Simulation summary

HSE06 run on ordered Sn₀.₂₅Si₀.₇₅O₂ (space group Pmm2) finished: theoretical lowest direct band-gap energy E_dir = 5.004 eV
WC run on ordered In₀.₅Al₁.₅O₃ (space group R3) (remark: doubtful: it includes the strain energy of another functional's geometry) finished: formation energy from the elements = -2.7 eV atom⁻¹
rev-vdW-DF2 run on NbSTe (space group R3m) finished: atomic volume = 23 Å³/atom
PBE run on KMnS2 (space group C2/c), +1.6% uniaxial strain along [100] finished: maximum local spin moment = 1.715 μB, E_strain = 0.388 meV per atom, applied uniaxial stress (σ > 0 for tension) = 0.376 GPa
HSE06@PBE run on Pb₂SiN₂Cl₂ (space group C2/m), under 2 GPa pressure finished: theoretical lowest direct band-gap energy E_dir = 3.412 eV
PBEsol run on Al4AsP3 (space group P-43m) finished: average electron effective mass = 0.29 m₀
PBEsol run on NaGeI3 (space group Pm-3m) finished: atomic volume = 38 Å³/atom
PBE run on TaVN2 (space group P-6m2) (remark: without LO-TO splitting) finished: maximum zone-center phonon frequency (no LO-TO splitting) = 633 cm⁻¹
WC run on Li2Ca4AgCd (space group R-3m) finished: density of electronic states g(E) within roughly 0.2 eV on either side of the Fermi level = 0.919 states/eV per atom
EAM (force field) run on B2 CoFe (space group Pm-3m), at 1.5 GPa finished: atomic volume = 11 Å³/atom; vs lab value: CoFe (Pm-3m) at ambient pressure: volume = 11.66 Å³/atom (diffraction)
PBE+D3(BJ) run on ordered Sn₀.₅Ge₀.₂₅Si₀.₂₅Te₂ (space group Pmmm) (remark: doubtful: it includes the strain energy of another functional's geometry) finished: formation energy from the elements = 0.2 eV atom⁻¹
optB86b-vdW run on ordered Ge₀.₁₂₅Si₀.₈₇₅ (space group Amm2) finished: direction-averaged hole mass m_h (harmonic mean) = 0.206 m₀
PBE run on HfGeSiO₆ (space group P2) finished: theoretical lowest direct band-gap energy E_dir = 4.643 eV
PBE run on Ga₇P₆As (space group Imm2), uniaxial strain ε = +2% along [100] finished: cell parameter a = 3.997 Å, unit-cell edge length b = 27.41 Å, lattice constant c = 5.488 Å, ρ_calc = 4.137 g/cm^3, mean nearest-neighbour distance = 2.391 Å, d_min(Ga–first shell) = 2.379 Å
PBE run on rhombohedral BiAlO₃ finished: formation energy from the elements = -2.1 eV atom⁻¹
PBEsol run on Sc3In2N5 (space group R-3m), +1.6% biaxial strain in the (0001) plane finished: atomic volume = 12 Å³/atom
HSE06@PBE run on LiBiI₄ (space group C2/m) finished: theoretical E_gap = 2.7 eV
PBEsol run on Nb₅C₆ (space group P6₃/mcm) (remark: doubtful: it includes the strain energy of another functional's geometry) finished: formation energy from the elements = -0.1 eV atom⁻¹
WC run on CuZnO₂ (space group P4̄m2) (remark: doubtful: a missing or small moment may come from starting with too little spin, or none) finished: magnetic moment = 0.0 μ_B/atom
LAK run on HgSbSeS₂, 2D sheet finished: VBM depth below vacuum = 6.1 eV
PBE0@PBE run on Y₃GaO₆ (space group Cmc2₁), uniaxial strain ε = +1% along [001] finished: theoretical lowest direct band-gap energy E_dir = 6.427 eV; vs lab value: unstrained Y3GaO6 (Cmc21): band gap = 5.49 eV (powder, UV-visible absorption)
PBE run on AlBN₂ (space group P3m1), (0001) in-plane biaxial strain of -2.4% finished: E_strain = 17.23 meV per atom, direction-averaged in-plane stress σ_ip (positive for tension) = -14.38 GPa
PET-OMAD-S (machine-learned potential) run on ordered Ge₀.₅Si₂.₅N₄ (space group Pm), (001) in-plane biaxial strain of -0.75% finished: atomic volume = 11 Å³/atom
PBE+D3(BJ) run on HfPtS₂Se₂ (space group P2/m) finished: average distance from the Hf site to its 6 nearest neighbors = 2.615 Å